How well do first-principles methods describe LiMnPO4 (Pnma)?

Volume. Calculations give 10.57 Å³/atom with r²SCAN0, 10.79 Å³/atom with HSE06, 10.6 Å³/atom with PBEsol, 10.57 Å³/atom with r²SCAN+rVV10, 10.78 Å³/atom with PBE0, 10.7 Å³/atom with r2SCAN, 11.15 Å³/atom with PBE+U, 10.48 Å³/atom with HSEsol, 10.12 Å³/atom with LDA, 11.15 Å³/atom with PET-OMat-S (machine-learned potential), 11.35 Å³/atom with BLYP, 11.45 Å³/atom with revPBE, 10.64 Å³/atom with r²SCANh and 11.04 Å³/atom with PBE. Experiment gives 10.81 Å³/atom (diffraction).

Néel temperature. Calculations give 30 K with r²SCAN+U. Measurements give 33.9 K (by neutron diffraction, on a single crystal), 34.85 K, 35 K (orthorhombic) and 34 K (olivine).

Density. Calculations give 3.45 g/cm³ with HSE06, 3.366 g/cm³ with PBE, 3.48 g/cm³ with r2SCAN and 3.46 g/cm³ with r²SCAN+U. Experiment gives 3.34 g/cm³ (lithiophilite, printed as specific gravity), 3.5 g/cm³ (lithiophilite) and 3.542 g/cm³ (lithiophyllite, X-ray cell).